DFT results

We ran optB86b-vdW on L10 MnPt and found that its formation enthalpy is -0.47 eV atom⁻¹.

We ran PBE+D3 on B2 ScIr and found that its formation enthalpy is -1.06 eV atom⁻¹. In experiments on it, the formation enthalpy is -179.4 kJ/mol (powder, direct synthesis calorimetry).

When NaGe3P3 in Pmc2_1 is calculated with PBE0, the formation enthalpy is -0.21 eV atom⁻¹.

When NiSO4 in Cmcm is calculated with vdW-DF-cx, the formation enthalpy is -1.16 eV atom⁻¹. In experiments on it, the formation enthalpy is -872.9 kJ/mol (298.15 K).

We ran HSE06 hybrid DFT on skutterudite IrSb3 and found that its formation enthalpy is -0.50 eV atom⁻¹. In the lab, it shows a formation enthalpy of -182 kJ/mol (powder, high-temperature direct synthesis calorimetry).

When monoclinic As2Te3 is calculated with r²SCAN+D3, the formation enthalpy is 0.00 eV atom⁻¹. Measurements on As2Te3 (C2/m) find a formation enthalpy of -38 kJ/mol.

When KB6 in Pm-3m is calculated with BEEF-vdW, the formation enthalpy is -0.04 eV atom⁻¹.

We ran HSE06 hybrid DFT on TiOBr in Pmmn and found that its formation enthalpy is -2.43 eV atom⁻¹.

When C15 LuIr2 is calculated with r²SCAN0, the formation enthalpy is -0.94 eV atom⁻¹.

When RbCuZrSe3 in Cmcm is calculated with HSEsol, the formation enthalpy is -1.32 eV atom⁻¹.

We ran DFT (PBE) on K2ZnSn2Se6 in P4/ncc and found that its formation enthalpy is -0.73 eV atom⁻¹.

When hexagonal Pr2O3 is calculated with revPBE, the formation enthalpy is -3.08 eV atom⁻¹. As measured, Pr2O3 (P-3m1) has a formation enthalpy of -1823.4 kJ/mol (hexagonal, 298 K).

We ran HSE06+D3 on RbAuCl4 in C2/c and found that its formation enthalpy is -1.08 eV atom⁻¹. As measured, RbAuCl4 (C2/c) has a formation enthalpy of -614 kJ/mol (isoperibol solution calorimetry).

We ran DFT (PBEsol) on half-Heusler HfPdSn in F-43m and found that its formation enthalpy is -0.76 eV atom⁻¹.

We ran HSE06, corrected for spin-orbit coupling on Pb5Ge3O11 in P3 and found that its formation enthalpy is -1.34 eV atom⁻¹.

When NbSe3 in P2_1/m is calculated with r²SCANh, the formation enthalpy is -0.80 eV atom⁻¹.